{"compound": "Sc₄P₃S", "space_group": "Pm3̄m", "method": "PBEsol", "B0 [GPa]": 107}
{"compound": "HfTiTe4", "space_group": "P2/m", "method": "rVV10", "B0 [GPa]": 32}
{"compound": "CdMg2SeTe2", "space_group": "C222", "method": "SevenNet-l3i5 (machine-learned potential)", "remark": "doubtful: the cell is unstable against strain in DFT", "B0 [GPa]": 44}
{"compound": "BaSrZn", "space_group": "P4/mmm", "method": "PBEsol", "B0 [GPa]": 18}
{"compound": "ordered CaCdSi₀.₅Ge₀.₅", "space_group": "Imma", "method": "PET-OMat-S (machine-learned potential)", "B0 [GPa]": 48}
{"compound": "Rb₂MoCl₄Br₂", "space_group": "I4/mmm", "method": "PBEsol", "B0 [GPa]": 14}
{"compound": "Cu₇AgP₄", "space_group": "P4̄3m", "method": "PET-MAD-S 1.6 (machine-learned potential)", "B0 [GPa]": 117}
{"compound": "Mo₂Ga₂C", "space_group": "P6₃/mmc", "method": "PET-OMAD-S (machine-learned potential)", "B0 [GPa]": 136, "experimental value": "bulk modulus 139 GPa (synchrotron X-ray diffraction in a diamond anvil cell)"}